Relaxed structures from a DFT study of Pt on Sr's site in SrTiO3 (Pm-3m)

They can include metastable forms and reference structures, such as a clean host or a free molecule. Learned potentials proposed many of the starting structures, and made any amorphous part.

A periodic cell (O78PtSr25Ti26, charge +3, atomic moments summing to 0.9 μB), relaxed in r2SCAN:
130
Lattice="11.72 3.9067 0 0 11.72 -3.9067 3.9067 0 11.72" pbc="T T T"
O 1.995 7.838 -2.143
O 3.901 9.776 -2.122
O 7.865 13.815 -2.078
Ti 9.765 9.698 -1.976
Ti 5.849 9.757 -1.995
O 5.908 11.734 -2.018
Ti 9.849 13.531 -1.984
O 5.824 7.805 -1.907
O 7.815 9.703 -1.882
Ti 1.95 9.832 -1.91
O 9.708 11.698 -1.861
O 2.076 11.739 -1.715
O 11.71 13.576 -1.74
Sr 7.812 3.898 -0.057
Sr 7.72 7.841 -0.053
Sr 11.714 7.861 -0.067
O 5.727 2.015 0.016
Sr 3.93 3.928 -0.036
O 5.985 5.794 0.002
O 1.855 5.946 -0.026
O 9.46 6.017 -0.022
Sr 3.885 7.8 -0.01
O 2.073 9.642 -0.006
O 9.847 9.672 -0.007
O 5.763 9.813 -0.005
Sr 3.953 11.666 0.044
Sr 7.816 11.665 -0.014
Sr 11.73 11.691 0.024
O 9.615 13.765 -0.016
O 2.025 1.81 0.076
O 11.25 4.564 1.343
O 9.947 3.924 1.687
O 1.757 3.837 1.835
O 3.888 5.758 1.834
O 11.703 13.614 1.831
Ti 5.988 1.968 1.926
Ti 1.901 5.843 1.945
Ti 5.782 5.837 1.948
Ti 9.633 5.938 1.904
O 5.811 7.789 1.892
O 7.822 9.642 1.857
Ti 5.846 9.733 1.929
Ti 9.759 9.791 1.935
O 1.931 11.706 1.859
O 9.687 11.7 1.869
Ti 9.755 13.687 1.912
Ti 2.167 1.939 2.036
O 5.883 3.915 2.046
O 2.002 7.783 2.02
O 9.992 7.752 1.995
Ti 1.942 9.75 1.981
O 11.707 9.85 2.046
O 5.912 11.697 2.034
O 3.943 2.045 2.136
O 7.834 5.843 2.13
O 3.92 9.781 2.062
O 10.018 5.744 3.816
O 6.03 1.865 3.911
O 1.697 2.047 3.872
Sr 7.792 3.887 3.942
Sr 11.755 3.854 3.926
O 2.046 5.744 3.881
O 5.737 5.959 3.915
Sr 3.855 7.787 3.887
Sr 7.797 7.811 3.912
O 5.982 9.691 3.935
O 9.633 9.798 3.897
Sr 3.885 11.692 3.893
Sr 7.845 11.717 3.877
Sr 11.729 11.744 3.904
O 9.853 13.612 3.904
O 13.548 13.719 3.884
Sr 3.924 3.941 3.951
Sr 11.731 7.869 3.957
O 3.903 1.915 5.664
O 7.827 5.837 5.687
O 3.879 9.683 5.687
O 13.634 11.692 5.737
Ti 5.864 1.918 5.81
O 5.84 3.896 5.778
Ti 9.801 5.854 5.828
O 9.735 7.801 5.769
Ti 5.866 9.687 5.813
O 11.703 9.75 5.755
Ti 9.767 9.763 5.842
Ti 13.678 9.786 5.849
O 5.72 11.715 5.817
Ti 9.82 13.66 5.832
O 9.783 3.899 5.901
Ti 5.875 5.819 5.856
O 3.915 5.881 5.946
Ti 13.677 5.857 5.887
O 13.695 7.806 5.923
O 9.73 11.708 5.906
Ti 13.721 13.682 5.895
O 7.794 1.979 6.015
O 11.724 5.873 6.026
O 5.887 7.83 6.043
O 7.765 9.795 6.025
O 11.688 13.633 5.966
Pt 4.475 11.883 7.376
O 5.647 2.006 7.838
Sr 7.861 3.925 7.779
Sr 11.721 3.894 7.799
Sr 3.89 3.955 7.752
O 5.982 5.735 7.802
O 13.866 5.791 7.816
O 9.629 5.901 7.786
Sr 3.922 7.818 7.79
Sr 7.871 7.777 7.805
Sr 11.73 7.809 7.796
O 9.873 9.697 7.797
O 13.583 9.84 7.803
Sr 7.86 11.71 7.795
Sr 11.734 11.687 7.775
O 13.738 13.479 7.797
O 5.519 10.127 7.853
O 11.703 5.884 9.588
O 7.758 1.944 9.665
Ti 5.905 2.059 9.687
O 9.762 3.896 9.713
O 3.907 5.912 9.66
Ti 5.86 5.937 9.736
Ti 9.756 5.85 9.741
O 13.768 7.79 9.659
O 5.78 3.891 9.849
O 13.561 3.881 9.775
Ti 13.62 5.815 9.806
O 7.804 5.824 9.87
O 3.873 1.796 10.156

A periodic cell (O78PtSr25Ti26, charge +6, atomic moments summing to 1.8 μB), relaxed in r2SCAN:
130
Lattice="11.72 3.9067 0 0 11.72 -3.9067 3.9067 0 11.72" pbc="T T T"
O 1.445 11.702 -2.48
O 3.816 9.947 -2.07
O 9.68 11.739 -2.116
O 7.844 13.727 -2.132
Ti 5.822 9.759 -1.987
Ti 1.907 9.703 -1.857
O 7.788 9.669 -1.947
Ti 9.742 9.721 -1.936
O 11.709 9.833 -1.941
O 5.936 11.722 -1.888
Ti 9.815 13.665 -1.911
O 2.044 7.832 -1.842
O 11.705 13.516 -1.639
O 2.038 2.261 -0.002
Sr 7.777 3.88 0.01
Sr 3.958 3.951 0.04
O 1.964 5.751 0.003
O 5.782 5.936 0.004
Sr 3.898 7.799 0.031
Sr 7.725 7.885 -0.006
Sr 11.76 7.889 0.022
O 5.773 9.703 -0.006
O 9.753 9.906 -0.019
O 2.057 10.011 -0.004
Sr 3.981 11.744 -0.003
Sr 7.814 11.715 -0.02
O 9.621 13.625 0.014
Sr 11.675 11.664 0.055
O 7.863 5.853 1.749
O 9.703 7.785 1.725
O 1.919 7.835 1.825
Ti 5.885 1.938 1.94
Ti 1.921 2.016 1.851
O 5.825 3.903 1.898
Ti 9.747 9.747 1.93
Ti 1.947 9.797 1.943
Ti 5.843 9.771 1.904
O 7.793 9.786 1.922
O 5.835 11.725 1.869
O 11.723 13.7 1.889
O 3.859 1.817 1.998
Ti 1.956 5.888 1.964
O 3.912 5.895 1.994
Ti 5.882 5.861 1.962
O 11.666 6.039 1.97
O 3.896 9.739 2.026
O 11.707 9.722 1.962
O 9.781 11.722 2.027
Ti 9.755 13.667 1.963
O 1.991 3.906 2.128
O 9.758 3.97 2.061
Ti 9.782 5.846 2.149
O 5.89 7.824 2.062
O 1.903 1.689 3.848
Sr 3.878 11.725 3.808
Sr 7.878 11.72 3.849
O 5.948 2.027 3.915
Sr 3.947 3.904 3.881
Sr 7.805 3.872 3.939
Sr 11.688 3.877 3.908
O 5.953 5.777 3.899
O 9.695 5.999 3.927
Sr 3.888 7.77 3.868
Sr 7.816 7.805 3.896
Sr 11.72 7.865 3.917
O 9.716 9.662 3.889
O 13.654 9.947 3.914
O 5.891 9.951 3.925
Sr 11.703 11.707 3.887
O 9.888 13.737 3.93
O 13.649 13.565 3.964
Ti 13.654 5.85 5.701
O 5.77 7.849 5.718
O 13.643 7.811 5.667
Ti 5.963 9.681 5.737
O 3.893 1.986 5.799
O 9.726 3.924 5.8
O 3.912 5.819 5.829
O 11.711 5.852 5.837
Ti 9.808 9.771 5.844
O 11.721 9.829 5.845
Ti 13.698 9.754 5.843
O 3.914 10.161 5.82
O 9.728 11.724 5.78
Ti 13.636 13.683 5.837
Ti 5.857 1.93 5.86
Ti 5.879 5.82 5.865
O 7.81 5.926 5.914
Ti 9.766 5.875 5.948
O 9.784 7.834 5.939
O 7.786 9.759 5.928
Ti 9.822 13.67 5.873
O 7.796 1.937 6.012
O 5.891 3.905 5.983
O 13.67 3.914 6.026
O 13.787 11.786 6.051
O 11.763 13.596 6.087
O 5.87 11.738 6.353
Pt 4.341 11.124 7.521
Sr 3.908 3.944 7.729
Sr 11.655 3.891 7.732
Sr 7.84 3.922 7.802
O 9.814 5.815 7.837
O 5.836 5.984 7.812
O 13.678 6.043 7.801
Sr 7.807 7.796 7.83
Sr 11.661 7.861 7.766
O 5.54 9.575 7.798
O 13.663 9.592 7.815
O 9.781 9.832 7.808
Sr 11.694 11.646 7.835
Sr 7.898 11.743 7.833
O 9.668 13.63 7.808
O 5.693 1.78 7.904
Sr 3.849 7.704 7.857
O 14.226 14.006 7.878
O 5.717 3.888 9.619
O 13.413 3.961 9.618
Ti 13.505 5.87 9.56
O 7.808 1.971 9.67
O 7.79 5.749 9.737
O 9.606 7.829 9.707
Ti 5.987 2.016 9.778
O 9.842 3.908 9.826
Ti 5.827 5.844 9.764
Ti 9.695 5.859 9.812
O 11.706 6.011 9.905
O 3.825 1.767 10.008
O 13.768 7.745 10.017
O 15.068 4.988 11.172

A periodic cell (O78PtSr25Ti26, charge +5, atomic moments summing to 0.9 μB), relaxed in r2SCAN with forces of up to 0.11 eV/Å left:
130
Lattice="11.72 3.9067 0 0 11.72 -3.9067 3.9067 0 11.72" pbc="T T T"
O 2.066 7.854 -2.157
O 7.816 9.635 -1.958
Ti 9.762 9.679 -1.974
Ti 5.847 9.763 -1.993
O 3.897 9.873 -2.016
O 11.721 9.898 -1.986
O 5.988 11.744 -2.03
Ti 9.827 13.503 -1.977
O 7.873 13.91 -1.954
O 5.738 7.819 -1.89
Ti 1.935 9.828 -1.87
O 11.714 13.505 -1.867
O 9.634 11.699 -1.825
O 1.921 11.74 -1.656
Sr 7.724 7.851 -0.057
Sr 11.674 7.865 -0.054
O 5.862 2.029 0.007
Sr 7.757 3.902 -0.036
Sr 3.946 3.965 -0.009
O 5.92 5.789 0
O 1.926 5.986 -0.024
O 9.612 6.052 0.001
Sr 3.882 7.817 -0.009
O 1.975 9.618 0.012
O 9.76 9.645 0
O 5.85 9.847 -0.004
Sr 3.945 11.679 0.04
Sr 7.8 11.681 0.005
Sr 11.72 11.707 0.035
O 9.741 13.838 -0.022
O 1.767 1.627 0.072
O 11.312 4.451 1.028
O 10.136 3.937 1.558
O 1.805 3.804 1.757
O 9.76 11.725 1.84
Ti 5.999 1.975 1.932
O 3.879 5.828 1.896
Ti 1.89 5.856 1.935
Ti 9.597 5.972 1.937
O 5.888 7.791 1.873
O 3.918 9.718 1.946
Ti 5.845 9.739 1.908
Ti 9.753 9.822 1.934
O 1.999 11.714 1.853
Ti 9.751 13.709 1.922
Ti 2.137 1.921 2.033
O 3.92 1.939 1.973
O 5.799 3.918 2.042
Ti 5.762 5.848 1.965
O 7.808 9.737 1.964
Ti 1.962 9.759 2.008
O 11.703 9.776 1.97
O 7.797 13.642 1.997
O 11.717 13.694 1.978
O 7.832 5.763 2.07
O 1.928 7.789 2.057
O 9.88 7.776 2.06
O 5.841 11.708 2.065
O 10.021 5.68 3.768
Sr 3.868 7.76 3.846
O 5.912 1.861 3.904
O 1.782 2.096 3.872
Sr 3.918 3.925 3.939
O 1.99 5.732 3.877
O 5.795 5.977 3.907
Sr 7.803 7.838 3.899
O 5.802 9.65 3.947
O 9.714 9.856 3.897
Sr 3.894 11.714 3.864
Sr 7.854 11.733 3.853
Sr 11.731 11.743 3.894
O 9.737 13.608 3.91
O 13.742 13.752 3.932
Sr 11.77 3.843 4.014
Sr 7.787 3.898 3.972
Sr 11.743 7.888 3.965
O 7.829 5.943 5.725
O 9.828 7.812 5.723
O 13.844 11.754 5.743
Ti 5.857 1.924 5.801
O 3.904 1.995 5.757
O 5.913 3.907 5.767
Ti 5.925 9.656 5.794
Ti 9.808 9.783 5.83
O 11.725 9.879 5.807
O 5.918 11.731 5.758
O 11.701 13.537 5.847
Ti 9.792 13.672 5.832
O 9.716 3.92 5.919
O 3.919 5.789 5.878
Ti 5.871 5.81 5.859
Ti 9.804 5.874 5.856
Ti 13.675 5.872 5.9
O 7.773 9.684 5.917
Ti 13.711 9.796 5.851
O 9.639 11.72 5.915
Ti 13.634 13.707 5.924
O 11.73 5.812 5.958
O 5.728 7.846 6.039
O 13.624 7.828 5.95
O 3.892 10.168 6.073
Pt 4.588 11.767 7.203
Sr 3.891 3.957 7.74
O 5.762 2.065 7.839
Sr 7.862 3.943 7.774
Sr 11.713 3.902 7.805
O 5.925 5.737 7.8
O 13.793 5.781 7.825
O 9.695 5.935 7.778
Sr 3.89 7.825 7.814
Sr 7.874 7.783 7.804
Sr 11.728 7.814 7.795
O 9.796 9.694 7.788
O 13.649 9.875 7.801
O 5.706 10.189 7.841
Sr 7.903 11.712 7.811
Sr 11.715 11.67 7.787
O 13.589 13.471 7.824
O 13.859 7.79 9.646
Ti 5.919 2.105 9.673
O 9.863 3.906 9.694
Ti 5.847 5.958 9.745
O 11.705 6.007 9.679
O 7.766 2.067 9.816
O 13.385 3.911 9.815
O 7.808 5.752 9.8
Ti 13.592 5.799 9.797
Ti 9.739 5.867 9.768
O 5.694 3.9 9.904
O 3.893 1.603 9.991

A periodic cell (O36PtSr11Ti12), relaxed in r2SCAN with forces of up to 0.14 eV/Å left:
60
Lattice="3.9067 7.8133 3.9067 3.9067 3.9067 -7.8133 -3.9067 7.8133 -3.9067" pbc="T T T"
Ti 1.903 9.86 -9.814
O 2.02 7.759 -9.688
Ti 2.01 13.709 -9.708
Sr 0.018 7.827 -7.828
Sr 3.904 8.224 -7.812
O 1.938 9.774 -7.802
Sr 0.014 11.71 -7.831
Sr 3.9 11.771 -7.815
O 1.973 13.706 -7.811
Sr 3.898 15.696 -7.812
O 0.01 5.848 -5.852
O 2.006 7.762 -5.912
O 5.774 7.769 -5.933
Ti -1.897 9.757 -5.927
O 0.011 9.758 -5.86
Ti 1.965 9.801 -5.868
O 1.951 11.714 -5.867
O -0.007 13.65 -5.882
O 3.908 13.692 -5.855
Ti 5.803 13.698 -5.915
O 3.909 5.657 -5.778
Ti 1.883 5.848 -5.802
O 3.895 9.788 -5.84
Ti 5.901 9.864 -5.815
Ti 1.922 13.707 -5.825
O 1.941 15.604 -5.828
O 3.91 17.504 -5.819
Sr -0.019 3.923 -3.886
O 1.956 5.864 -3.9
Sr -0.023 7.803 -3.894
Sr 3.908 7.838 -3.913
O -1.867 9.573 -3.906
O 1.938 9.727 -3.914
O 5.815 9.687 -3.911
Sr -0.014 11.743 -3.909
Sr 3.905 11.721 -3.898
O 5.8 13.466 -3.901
O 1.946 13.622 -3.914
O 1.967 17.553 -3.898
O 2.055 15.574 -2.054
O 0.013 5.854 -1.972
O 3.899 9.704 -1.951
Ti 1.985 9.806 -1.982
Ti 5.885 9.82 -1.994
O 2.001 11.697 -1.981
O -0.005 13.581 -1.994
O 1.914 3.851 -1.917
Ti 1.945 5.901 -1.939
O -1.845 7.786 -1.861
O 1.931 7.806 -1.943
O 0.005 9.817 -1.938
Ti 1.906 13.729 -1.924
O 5.75 11.668 -1.839
Pt 0.014 1.541 0.009
O 1.979 5.864 -0.013
Sr 3.912 7.816 -0.005
O 1.952 9.799 0.003
O 1.995 13.583 0.004
O 1.865 7.785 1.848
O 3.913 9.571 1.887

A periodic cell (O36PtSr11Ti12, charge +6, net moment 2 μB), relaxed in HSE06 with forces of up to 0.20 eV/Å left:
60
Lattice="3.9067 7.8133 3.9067 3.9067 3.9067 -7.8133 -3.9067 7.8133 -3.9067" pbc="T T T"
Ti 1.962 9.566 -9.639
O 2.081 15.713 -9.624
O 2.089 7.729 -9.481
O 0.032 9.636 -9.434
Sr 3.822 15.591 -7.859
O 2.096 9.974 -7.814
Sr 0.045 11.722 -7.82
O 1.933 13.523 -7.834
O 1.911 7.837 -6.087
O 5.659 11.791 -6.014
Ti 1.893 13.623 -5.965
O 1.895 15.689 -6.02
Ti 2.026 9.724 -5.877
O -0.003 9.815 -5.936
O 3.899 6.057 -5.838
Ti -1.795 9.877 -5.831
O -0.029 13.614 -5.848
O 3.918 13.805 -5.824
O 1.988 3.974 -5.681
O 3.986 9.711 -5.682
O 2.025 11.744 -5.748
Ti 2.071 5.843 -5.638
O -1.93 7.774 -5.382
Sr 0.07 3.927 -3.984
Sr 0.066 11.744 -3.964
O 1.952 6.017 -3.879
Sr 0.053 7.84 -3.874
Sr 3.934 7.809 -3.867
O 1.896 9.646 -3.938
O -1.858 10.039 -3.89
Sr 3.941 11.655 -3.937
O 1.944 13.832 -3.912
Sr 3.855 15.632 -3.884
O 6.461 10.104 -3.835
O -2.511 7.743 -2.569
Ti 2.012 9.742 -2.087
O 3.92 9.839 -2.102
O 1.882 11.727 -2.131
Ti 2.107 13.553 -2.136
O 3.959 13.639 -2.086
O 1.809 3.91 -2.038
O -0.064 5.987 -2.018
Ti -1.928 9.965 -2.042
O 0.052 14.023 -1.975
Ti 1.943 5.908 -1.898
O -0.051 9.63 -1.927
Ti 5.976 9.773 -1.897
O 2.011 7.821 -1.846
O -0.092 1.733 -1.57
Pt 0.522 14.968 -0.286
Sr -0.025 7.834 -0.073
Sr 3.955 7.809 -0.127
O 1.958 5.807 0.041
O 2.032 9.946 -0.016
O 1.709 13.427 -0.004
Sr 0.094 3.992 0.089
O 5.69 9.643 0.107
Ti 1.775 9.769 1.703
Ti 1.96 5.987 1.916
O 3.389 8.82 3.355

A periodic cell (O36PtSr11Ti12, charge +5, net moment 1 μB), relaxed in HSE06 with forces of up to 0.15 eV/Å left:
60
Lattice="3.9067 7.8133 3.9067 3.9067 3.9067 -7.8133 -3.9067 7.8133 -3.9067" pbc="T T T"
Ti 1.958 9.808 -9.667
O 1.979 11.763 -9.459
Sr 0.02 7.851 -7.858
O 1.795 6.051 -7.788
O 1.987 9.664 -7.769
Sr 0.099 11.699 -7.757
O 1.822 13.83 -7.813
O 3.504 4.46 -6.793
O 2.397 3.972 -6.293
O -1.867 7.832 -5.951
Ti -1.86 9.909 -5.974
O 2.047 11.733 -5.929
Ti 1.932 13.646 -5.905
O 3.874 13.806 -5.895
Ti 1.742 6.002 -5.829
O 3.92 9.702 -5.833
O -0.003 9.838 -5.814
Ti 2 9.817 -5.795
Ti 5.804 9.773 -5.777
O 5.629 11.731 -5.795
O 0.023 13.572 -5.811
Ti 5.796 13.603 -5.766
O -0.02 5.743 -5.709
O 1.985 7.785 -5.732
O 1.836 15.641 -5.692
O 3.896 17.443 -5.745
Pt -3.171 7.875 -4.517
O 2.179 5.678 -4.057
Sr 3.887 11.701 -3.956
O 1.922 2.165 -3.89
Sr 3.893 7.837 -3.855
O 5.821 9.539 -3.889
O 1.976 9.882 -3.889
Sr 0.029 11.713 -3.926
Sr -0.007 3.934 -3.8
O -2.092 6.292 -3.849
Sr 0.059 7.856 -3.808
O -2.109 9.429 -3.811
O 1.938 13.57 -3.837
O -1.811 3.962 -2.076
O -1.931 11.666 -2.113
O 0.076 5.953 -2.017
O 2.108 7.843 -2.025
Ti 5.937 9.601 -2.006
O 3.969 10.037 -1.956
Ti 1.937 13.573 -2.016
Ti 1.991 5.902 -1.855
Ti -1.698 9.736 -1.865
O 0.055 9.725 -1.913
Ti 2.124 9.766 -1.865
O 1.869 3.889 -1.792
O 1.804 11.788 -1.784
O 0.015 14.075 -1.725
Sr -0.015 3.935 -0.042
O 2.018 5.946 0.015
Sr 0.067 7.78 0.045
O 2.068 9.707 0.02
Sr 3.894 7.808 0.052
Sr 0.084 11.752 0.081
O 3.936 9.446 2.186

A periodic cell (O36PtSr11Ti12, charge +4), relaxed in HSE06 with forces of up to 0.11 eV/Å left:
60
Lattice="3.9067 7.8133 3.9067 3.9067 3.9067 -7.8133 -3.9067 7.8133 -3.9067" pbc="T T T"
Ti 1.982 9.785 -9.689
O 2.087 11.759 -9.446
Sr 0.074 11.7 -7.869
O 1.989 9.654 -7.772
O 1.776 13.836 -7.837
O 3.438 4.518 -6.564
Ti -1.854 9.894 -5.96
O 3.846 13.808 -5.959
Ti 1.812 5.923 -5.882
O -1.905 7.844 -5.884
O 2.031 11.727 -5.934
Ti 1.946 13.666 -5.926
O 2.086 7.738 -5.77
O 3.937 9.72 -5.846
Ti 5.834 9.73 -5.823
O 0.003 9.783 -5.805
Ti 2.02 9.809 -5.822
O 5.631 11.754 -5.809
O 0.019 13.577 -5.811
Ti 5.802 13.583 -5.773
O -0.008 5.782 -5.707
O 1.837 15.642 -5.706
O 3.898 17.455 -5.732
Pt -3.228 7.914 -4.451
O 2.146 5.709 -4.006
Sr 0.058 11.714 -3.952
Sr 3.904 15.665 -3.952
O 1.908 2.114 -3.853
Sr 3.89 7.849 -3.863
O 5.827 9.536 -3.893
O 1.985 9.865 -3.901
Sr 3.932 11.698 -3.944
O 5.614 13.877 -3.93
Sr 0.023 3.923 -3.828
O -2.122 6.31 -3.815
Sr 0.085 7.821 -3.846
O -2.15 9.457 -3.767
O 1.94 13.599 -3.824
O 6.089 11.746 -2.281
O -1.809 3.98 -2.105
O -1.894 11.698 -2.113
O 0.084 5.919 -2.024
O 2.094 7.841 -2.023
Ti 5.949 9.65 -2.041
O 3.959 10.013 -1.958
Ti 1.957 13.6 -2.001
Ti 2.013 5.891 -1.908
Ti -1.687 9.703 -1.864
O 0.067 9.754 -1.922
Ti 2.118 9.765 -1.871
O 1.891 3.88 -1.78
O 1.818 11.807 -1.779
O 0 14.093 -1.703
Sr -0.011 3.913 -0.042
O 2.034 5.953 0.019
Sr 0.096 7.758 0.04
Sr 3.912 7.812 0.046
O 2.075 9.71 0.005
Sr 0.079 11.769 0.068
O 3.908 9.484 2.227

A periodic cell (O36PtSr11Ti12, charge +3, net moment 1 μB), relaxed in HSE06 with forces of up to 0.20 eV/Å left:
60
Lattice="3.9067 7.8133 3.9067 3.9067 3.9067 -7.8133 -3.9067 7.8133 -3.9067" pbc="T T T"
Ti 1.993 9.847 -9.714
O -0.012 9.685 -9.555
O 2.12 11.765 -9.508
Sr -0.002 7.847 -7.838
O 2.06 9.688 -7.791
Sr 0.071 11.702 -7.847
O 1.741 13.771 -7.808
O 3.404 4.6 -6.453
O 3.886 13.695 -6.025
O 5.677 7.723 -5.947
O -0.012 9.693 -5.918
Ti -1.856 9.867 -5.934
O 1.942 11.727 -5.91
Ti 1.957 13.645 -5.923
Ti 1.793 5.957 -5.848
O 2.12 7.761 -5.802
Ti 2.049 9.798 -5.824
O 3.9 9.809 -5.767
Ti 5.899 9.764 -5.807
O 5.808 11.686 -5.828
Ti 5.843 13.656 -5.761
O 0.014 13.66 -5.717
O 1.923 15.629 -5.744
O -0.01 5.894 -5.631
Pt -3.315 8.021 -4.312
O 2.194 5.755 -4.001
Sr 3.954 11.712 -3.954
O 1.828 2.046 -3.86
Sr 0.047 7.846 -3.851
Sr 3.931 7.855 -3.883
O 5.943 9.572 -3.911
O 1.895 9.852 -3.884
Sr 0.023 11.715 -3.942
O 5.553 13.832 -3.923
Sr 0.023 3.914 -3.846
O -2.301 6.26 -3.831
O -1.846 9.62 -3.805
O 2.09 13.613 -3.841
O 6.061 11.764 -2.219
O 0.031 5.875 -2.134
O -0.035 13.53 -2.117
O 2.019 7.843 -2.021
Ti 5.976 9.639 -2.011
O 3.981 9.915 -2.047
Ti 1.892 13.596 -2.014
O 1.797 15.626 -1.959
O 1.945 3.882 -1.876
Ti 2.006 5.901 -1.92
Ti -1.681 9.777 -1.877
Ti 2.129 9.781 -1.88
O 0.07 9.886 -1.781
O 2.007 11.779 -1.755
O -0.005 1.822 -1.541
Sr 0.027 3.961 -0.035
O 1.846 5.898 -0.041
Sr 3.907 7.784 0.042
O 2.168 9.69 0.018
Sr 0.104 7.793 0.052
Sr 0.12 11.785 0.064
O 2.049 11.747 1.819

A periodic cell (O36PtSr11Ti12, charge +2, net moment 2 μB), relaxed in HSE06 with forces of up to 0.24 eV/Å left:
60
Lattice="3.9067 7.8133 3.9067 3.9067 3.9067 -7.8133 -3.9067 7.8133 -3.9067" pbc="T T T"
O 2.017 7.73 -9.673
O 2.031 9.906 -7.949
Sr 0.006 11.693 -7.935
O 1.76 13.44 -7.946
Sr 3.9 15.588 -7.779
O 3.863 5.645 -6.372
O 1.988 7.722 -6.052
O -0.013 9.667 -6.079
O 3.885 13.628 -6.073
Ti -1.819 9.835 -6.006
O 1.908 15.52 -6.042
Ti 1.868 5.861 -5.916
O 3.88 9.708 -5.866
O -0.054 5.869 -5.77
O 5.796 7.746 -5.765
Ti 2.03 9.785 -5.841
O 1.942 11.651 -5.802
O -0.023 13.589 -5.82
Ti 5.756 13.58 -5.792
Ti 1.919 13.695 -5.81
O 3.854 17.425 -5.772
O -2.117 7.747 -5.45
O 2.117 5.911 -4.022
O 1.853 9.617 -3.983
O -1.678 9.971 -3.954
O 5.508 13.54 -3.961
O 2.017 13.773 -3.952
Sr 3.918 15.586 -3.956
Sr 0.095 7.787 -3.925
Sr 3.91 7.824 -3.906
Pt -3.211 8.469 -3.947
O 5.858 9.765 -3.949
Sr 3.885 11.643 -3.907
Sr 0.093 11.735 -3.937
O -2.121 7.724 -2.474
O 1.896 3.846 -2.169
O -0.023 5.866 -2.125
O 3.872 9.681 -2.079
Ti 5.94 9.807 -2.078
O 1.951 11.645 -2.131
O -0.033 13.542 -2.103
Ti -1.916 5.73 -1.964
Ti 1.985 5.863 -1.967
O 1.948 7.752 -1.923
Ti 2.059 9.719 -1.899
Ti -1.819 9.847 -1.898
O -0.009 9.684 -1.812
O 5.763 11.62 -1.844
Ti 1.924 13.541 -1.841
O -0.025 1.756 -1.515
O 1.879 5.709 -0.073
O 1.881 13.293 -0.055
Sr 0.031 3.95 -0.004
Sr 3.894 7.749 0.008
Sr 0.025 7.754 0.011
O 5.673 9.518 0.033
O 2.136 9.795 -0.007
Sr 3.928 11.688 -0.045
O 1.886 7.741 1.78
Ti 2.031 5.89 1.959

A periodic cell (O36PtSr11Ti12, charge +2), relaxed in HSE06 with forces of up to 0.27 eV/Å left:
60
Lattice="3.9067 7.8133 3.9067 3.9067 3.9067 -7.8133 -3.9067 7.8133 -3.9067" pbc="T T T"
O 2.006 7.737 -9.691
O 1.893 15.538 -9.709
Ti 2.052 13.718 -9.641
O 2.025 9.901 -7.937
Sr 0.013 11.695 -7.929
O 1.788 13.459 -7.884
Sr 3.923 15.595 -7.776
O 3.898 5.642 -6.295
Ti -1.859 9.809 -6.077
O 1.986 7.726 -6.048
O -0.037 9.669 -6.048
O 3.889 13.623 -6.044
O 1.911 15.529 -6.035
Ti 1.903 5.851 -5.9
O 3.881 9.715 -5.854
O -0.041 5.858 -5.783
Ti 2.018 9.781 -5.837
O 1.934 11.656 -5.783
O -0.024 13.591 -5.798
Ti 5.796 13.586 -5.786
Ti 1.94 13.697 -5.802
O 3.864 17.44 -5.788
O -2.122 7.772 -5.526
O 2.118 5.895 -4.022
O 1.842 9.613 -3.983
O -1.841 9.818 -3.957
O 5.879 9.758 -3.962
O 5.573 13.537 -3.968
Sr 3.951 15.582 -3.962
Sr 0.08 7.765 -3.921
Sr 3.897 7.829 -3.898
Pt -3.179 8.494 -3.95
Sr 0.071 11.717 -3.931
Sr 3.893 11.66 -3.906
O 2.023 13.78 -3.931
O -2.117 7.764 -2.388
O 1.897 3.826 -2.143
O -0.022 5.858 -2.122
O 3.873 9.693 -2.106
Ti 5.939 9.799 -2.075
O 1.944 11.654 -2.128
O -0.034 13.538 -2.111
Ti -1.923 5.76 -1.975
Ti 1.99 5.861 -1.947
O 1.948 7.749 -1.924
O -0.028 9.687 -1.855
Ti 2.049 9.727 -1.904
O 5.77 11.624 -1.869
Ti 1.928 13.57 -1.867
O 0.004 1.758 -1.605
O 1.866 5.706 -0.075
Sr 3.911 11.713 -0.052
O 1.881 13.353 -0.058
Sr 0.005 3.937 -0.004
Sr 0.04 7.752 0.023
Sr 3.897 7.754 0.017
O 5.692 9.542 -0.029
O 2.119 9.797 -0.029
O 1.9 7.738 1.779
Ti 2.024 5.882 1.966

A periodic cell (O36PtSr11Ti12, charge +1, net moment 1 μB), relaxed in HSE06 with forces of up to 0.13 eV/Å left:
60
Lattice="3.9067 7.8133 3.9067 3.9067 3.9067 -7.8133 -3.9067 7.8133 -3.9067" pbc="T T T"
O 1.989 7.772 -9.673
O 2.03 9.94 -7.929
Sr 0.02 11.739 -7.921
O 1.773 13.51 -7.905
Sr 3.933 11.718 -7.773
Sr 3.908 15.618 -7.767
O 3.865 5.684 -6.285
O -0.028 9.706 -6.069
O 1.979 7.777 -6.041
Ti -1.848 9.86 -5.987
O 3.871 13.663 -6.041
O 1.902 15.569 -6.01
Ti 1.918 5.88 -5.884
O -0.055 5.898 -5.766
O 5.769 7.778 -5.761
Ti 2.019 9.799 -5.833
O 3.867 9.754 -5.846
O 1.924 11.698 -5.789
Ti 5.816 13.634 -5.756
Ti 1.949 13.721 -5.807
O 3.848 17.47 -5.758
O -2.121 7.791 -5.519
O 2.109 5.953 -4.019
O 1.838 9.656 -3.973
O 5.529 13.586 -3.95
Sr 0.009 3.923 -3.931
Sr 0.063 7.83 -3.908
Sr 3.913 7.856 -3.878
Pt -3.221 8.501 -3.943
O 5.846 9.789 -3.929
O -1.691 10.006 -3.948
Sr 3.886 11.696 -3.89
Sr 0.083 11.762 -3.916
O 2.013 13.802 -3.929
Sr 3.929 15.621 -3.942
O -2.12 7.78 -2.378
O 1.888 3.886 -2.159
O -0.029 5.898 -2.112
O 3.858 9.72 -2.071
O 1.941 11.682 -2.107
O -0.048 13.567 -2.089
Ti -1.917 5.819 -1.963
Ti 5.934 9.832 -2.035
O 3.874 5.824 -1.897
Ti 1.989 5.9 -1.925
O 1.933 7.787 -1.914
Ti 2.037 9.768 -1.885
Ti -1.856 9.861 -1.889
O -0.028 9.72 -1.806
O 5.743 11.665 -1.837
Ti 1.935 13.625 -1.837
O -0.028 1.805 -1.598
O 1.865 5.747 -0.063
Sr 0.031 3.96 0.009
O 5.684 9.586 0.019
O 2.112 9.832 -0.005
O 1.88 13.359 -0.041
Sr 3.915 7.807 0.054
O 1.873 7.77 1.797
Ti 2.026 5.923 2
